Task: estimate the LAK result for monoclinic InAl<sub>5</sub>N<sub>6</sub> [C2/m].
Answer: mean atomic volume 9.1 Å^3/atom

Q: What does DFT (PBE) give for Ge2MoSi2Ta [Amm2]?
A: The mean atomic volume is 15.1 Å^3/atom.

Q: What does DFT (PBE) give for monoclinic BiSb<sub>3</sub>SeTe<sub>5</sub> [Cm]?
A: The mean atomic volume is 34.0 Å^3/atom.

Q: What does PET-OMat-S+D3(BJ) (machine-learned potential) give for rhombohedral Na<sub>2</sub>ClBr [R-3m]?
A: The mean atomic volume is 23.6 Å^3/atom.

Q: What does DFT (PBEsol) give for tetragonal TiRuRhAl [P4mm]?
A: The mean atomic volume is 13.7 Å^3/atom.

Q: What does DFT (PBEsol) give for B1 VC?
A: The mean atomic volume is 8.8 Å^3/atom.
In the lab, it shows a volume of 9.14 Å³/atom (diffraction).

Task: estimate the EAM (force field) result for D03 Ta<sub>3</sub>W.
Answer: mean atomic volume 17.3 Å^3/atom

Q: What does DFT (PBEsol) give for Ti2GaSeS2 [C2]?
A: The mean atomic volume is 16.2 Å^3/atom.